First-principles data

According to SevenNet-l3i5 (machine-learned potential), BaAg2Br8 [I422] has a volume per atom of 36 A^3/atom.

At the HSE06 level, SnSi5C6 [P3m1] (-2.4% biaxial strain in the (0001) plane, other dimensions held) shows a calculated bandgap of 1.3 eV.

At the LDA level, AlTe [Fm-3m] (remark: doubtful: it includes the strain energy of another functional's geometry) shows an E − E(R3m) of 78.80 meV per atom.

At the rev-vdW-DF2 level, La4Au2Zn3Ag3 [Fmm2] shows an electronic DOS in a window of about ±0.4 eV centered on the Fermi energy of 0.788 states/eV per atom.

According to optB88-vdW, Al2SnSi3O11 [P1] (remark: doubtful: it includes the strain energy of another functional's geometry) has a formation energy per atom of -2.7 eV atom⁻¹.

At the RPA@r2SCAN level, TaRuBi [F-43m] shows a formation energy per atom of -0.1 eV atom⁻¹.

At the LDA level, Bi2S2Se [R-3m] shows a directional harmonic mean hole mass ⟨1/mh*⟩⁻¹ of 0.732 m₀.

At the r2SCAN level, Mn5Os [Cmmm] (remark: doubtful: it relaxed to a cell whose proportions differ from the given one's by over 8%) shows a lowest optical-branch frequency at the BZ center (negative for an imaginary mode) of 157.3 1/cm.

According to evGW@r2SCAN, TiSe2Br2 [C2/m] (on the lattice of ZrSe2Br2) has a calculated minimum direct energy gap of 2.587 eV.

At the PBEsol level, Nb3V [Cmcm] (remark: without LO-TO splitting) shows a highest-frequency Γ mode without LO–TO splitting of 243 1/cm.

At the CAM-B3LYP level, orthorhombic BaSi2 (-1% uniaxial strain along [010]) shows a calculated bandgap of 4.2 eV. Experiment gives unstrained BaSi2 (Pnma) a band gap of 1.24 eV (diffuse reflectance).

At the OFR2 level, Ta5Zn [P-62m] shows a formation energy per atom of 0.2 eV atom⁻¹.

At the optPBE-vdW level, IrSF [P3m1] shows a compression modulus of 52 GPa.

At the LDA level, Ni2CuIn4 [I4/mmm] shows a formation energy per atom of -0.1 eV atom⁻¹.

According to HSE06, Ba2NbO4 [I4/mmm] has a compression modulus of 111 GPa.

According to PBEsol, Ca2Mg3Ga [R-3m] has an electronic DOS in a window of about ±0.4 eV centered on the Fermi energy of 0.621 states/eV per atom.